Calculated properties

PBE gives AuCr2CoO4 (C2/m) an average distance from the Co site to its 2 nearest neighbors of 1.931 angstrom.

LDA gives GeSi3 (P3m1) a volume of 20.0 Å³ per atom.

PBE gives Mg3SSe2 (P3m1) (-1.5% uniaxial deformation along [11-20]) a mean lateral strain ε_lat of 0.489 %.

SevenNet-l3i5 (machine-learned potential) predicts that IrPt2NiAl4 (Pmm2) (remark: without LO-TO splitting) has a top zone-centre optical mode of 363 cm-1.

PBE gives CuO (P42/mmc) (-2.4% biaxial strain in the (001) plane) an electronic DOS in a window of about ±0.2 eV centered on the Fermi energy of 0.565 states/eV per atom and an average Fermi velocity of 2.979 10⁵ m/s.

PBE gives bcc iron (P = 2 GPa) a lattice parameter a of 2.826 angstrom, a mass per unit volume of 8.218 g cm⁻³, an avg. NN distance rNN of 2.447 angstrom, a smallest first-neighbour distance of iron of 2.447 angstrom, a longest Fe–X distance (X = first-shell neighbor) of 2.447 angstrom and a volumetric strain of -1.013 %. Measurements on Fe (bc cubic, Im-3m) at ambient pressure find a density of 7.86 g/cm³ (293 K). Measurements on Fe (bcc, Im-3m) at ambient pressure find a = 2.866 Å (ferrite phase in carbon steel).

PBE gives YSc2In3N6 (Cm) (remark: doubtful) a hole effective mass (harmonic mean over directions) of 0.605 m_0.

PBEsol predicts that Ni2GeSi (P21/m) ((100)-plane biaxial strain: +1.6%) has a lattice parameter a of 5.108 angstrom, a unit cell dimension b of 3.468 angstrom, a lattice constant c of 5.730 angstrom, a mass per unit volume of 7.137 g cm⁻³, an avg. NN distance rNN of 2.298 angstrom and a smallest first-neighbour distance of germanium of 2.339 angstrom.

GFN1-xTB (tight binding) predicts that Si2CGe (Pmn21) ((001)-plane biaxial strain: +0.75%) has a volume of 16.3 Å³ per atom.

PBE0@PBE predicts that wurtzite MgO (P63mc) (-1.6% uniaxial strain along [1-100]) has a calculated minimum direct band gap of 5.870 eV. As measured, unstrained MgO (rock salt, Fm-3m) has a band gap of 7.83 eV.

LDA gives HfSi3O8 (P2) (ε_biax = +1.5% in the (001) plane, all other strains zero) a calculated minimum direct band gap of 4.306 eV.

SevenNet-l3i5 (machine-learned potential) gives niobium dioxide (NbO2) (Pa-3) a K0 of 226 GPa. Experimentally, NbO2 (distorted rutile (alpha), I41/a) has a bulk modulus of 236 GPa (single crystal, ultrasonic measurements).

LCBOP (force field) gives an atomically thin sheet of carbon (C) (uniaxially strained in-plane by +2%, normal to a shortest lattice vector, remaining dimensions unchanged) an E_strain of 10.32 meV atom⁻¹ and a uniaxial stress (tension positive) of 6.165 N/m.

PET-OMat-S (machine-learned potential) gives PtNiGeSi (Pmc21) (remark: without LO-TO splitting) a top zone-centre optical mode of 370 cm-1.

HSE06 gives 2H-molybdenum ditelluride (P63/mmc) (+0.5% uniaxial deformation along [11-20]) a calculated band-gap energy of 1.16 eV. Measurements on unstrained MoTe2 (2H, P63/mmc) find a band gap of 1.0 eV.

PBE+U gives SrB2CrO6 (P-1) a largest atomic spin magnetic moment of 2.190 Bohr magnetons.

PBE gives TmCoS3 (Pnma) a lattice parameter a of 7.589 angstrom, a unit cell dimension b of 3.591 angstrom and a lattice constant c of 12.21 angstrom.

PBEsol predicts that fcc tin has a mass per unit volume of 7.481 g cm⁻³, an avg. NN distance rNN of 3.340 angstrom, a lattice parameter a of 4.724 angstrom and an average distance from the Sn site to its 12 nearest neighbors of 3.340 angstrom. When Sn (white, tetragonal, I41/amd) is measured, the density is 7.31 g/cm³ (298 K).

PBEsol gives CoAuSn8 (C222) a volume of 23.1 Å³ per atom.

PBEsol predicts that HfGeSiN4 (Cm) has a volume of 10.7 Å³ per atom.

PBEsol gives Ba2BiTaO6 (R-3) an electron band mass of 0.48 m_0.

PBE gives GeSi2O6 (C222) a calculated minimum direct band gap of 4.743 eV.

PBEsol predicts that AuTlGe (P63mc) has a mass per unit volume of 11.98 g cm⁻³, an avg. NN distance rNN of 2.711 angstrom, a lattice parameter a of 3.561 angstrom, a lattice constant c of 11.97 angstrom and an average distance from the Au site to its 9 nearest neighbors of 3.038 angstrom.

PBE predicts that RhCuAl2 (P4mm) has an electronic DOS in a window of about ±0.2 eV centered on the Fermi energy of 0.438 states/eV per atom and an average Fermi velocity of 4.831 10⁵ m/s.

mBJ predicts that Al8AsPSb6 (Amm2) ([001], [100] shear strain component = +3.6%) (remark: doubtful) has a hole effective mass (harmonic mean over directions) of 0.387 m_0.

PBE gives Pb3Zr2SnO9 (Amm2) (on the lattice of Pb3Zr2TiO9) a calculated minimum direct band gap of 2.921 eV.

PBEsol predicts that Hf2TiCrN4 (P2/m) (+3% biaxial strain in the (100) plane) has an electronic DOS in a window of about ±0.2 eV centered on the Fermi energy of 0.490 states/eV per atom, a spin polarization near EF of 2.57 % and a largest atomic spin magnetic moment of 1.701 Bohr magnetons.

rev-vdW-DF2 predicts that SnGe3S4 (Pm) has a volume of 21.9 Å³ per atom.

PBE gives paraelectric lithium niobate an E_form of -2.47 eV atom⁻¹. Measurements on LiNbO3 (R3c) find a formation enthalpy of -1338 kJ/mol, or -2.774 eV/atom.

PET-OMAD-S+D3(BJ) (machine-learned potential) gives brookite titanium dioxide (Pbca) a volume of 10.5 Å³ per atom. As measured, it has a volume of 10.72 Å³/atom (diffraction).

GW (G0W0@PBE) gives GeSiCSn (Pmn21) (-1% uniaxial deformation along [001]) a calculated minimum direct band gap of 0.606 eV.

PBEsol gives orthorhombic platinum silicide (+2% uniaxial deformation along [100]) a volume of 15.0 Å³ per atom. In the lab, unstrained PtSi (Pnma) shows a volume of 14.79 Å³/atom (diffraction).